When MnPd₂ in Pnma is calculated with DFT (LDA), the total magnetic moment per atom is 0.00 μ_B/atom.
When VIr₄Co₃ in I4/mmm is calculated with v2-sregTM (remark: doubtful), the total magnetic moment per atom is 0.41 μ_B/atom.
We ran DFT (LDA) on CoPt₃ in C2/m (two-up, one-down spin sequence) and found that its total magnetic moment per atom is 0.21 μ_B/atom. As measured, Co0.25Pt0.75 (Pm-3m) has a saturation moment per atom of 0.7 μB.
We ran TM on Mn₇Ge in Fm-3m and found that its total magnetic moment per atom is 3.01 μ_B/atom.
When α-O in C2/m (started as C2/m) is calculated with PBEsol+SOC, the total magnetic moment per atom is 1.00 μ_B/atom.
When LuFeNS in P4/mmm is calculated with DFT-PBEsol (remark: not the ground state), the total magnetic moment per atom is 0.78 μ_B/atom.
We ran SCAN on Co₄N in Pm-3m (pressurized to 16 GPa) and found that its total magnetic moment per atom is 1.31 μ_B/atom.
We ran HSEsol on Hf₅Mn₄Cu in P4/mmm (uniaxial strain ∥ [110]: -1.2%) and found that its total magnetic moment per atom is 0.46 μ_B/atom.
We ran DFT-r2SCAN on Fe₃Pt₂PdNi₆ in Pmm2 (pressurized to 2.5 GPa) and found that its total magnetic moment per atom is 1.27 μ_B/atom.
We ran DFT-r2SCAN on UCu₂Si₂ in P4/nmm (+3% biaxial strain parallel to (100), zero out-of-plane strain) and found that its total magnetic moment per atom is 0.52 μ_B/atom. Measurements on unstrained UCu2Si2 (I4/mmm) find a saturation moment per atom of 0.35 μB (single crystal, 2 K, magnetisation).
We ran DFT-r2SCAN on Nb₄Mn₃Fe in Pmmm (+0.8% isotropic strain within the (010) plane) and found that its total magnetic moment per atom is 0.15 μ_B/atom.
When TiMoCo3Pt3 in P-4m2 (-2.25% biaxial strain in the (001) plane) is calculated with r2SCAN-L, the total magnetic moment per atom is 0.41 μ_B/atom.
When BaLaFeTaO₆ in I-4 (uniaxially strained by -2.4% along [100], zero transverse strain) is calculated with DFT-HSE06, the total magnetic moment per atom is 0.40 μ_B/atom.
We ran DFT (LDA) on Rb2FeF5 in P4/mmm (+3% uniaxial strain along [001]) and found that its total magnetic moment per atom is 0.00 μ_B/atom.
When Sc₃Hf₂TaCo₆ in Cmmm (keeping the Sc₃Hf₂TaIr₆ lattice) is calculated with DFT-HSE06, the total magnetic moment per atom is 0.39 μ_B/atom.
When RuFeP₂ in P2₁/m is calculated with DFT-PBEsol, the total magnetic moment per atom is 0.06 μ_B/atom.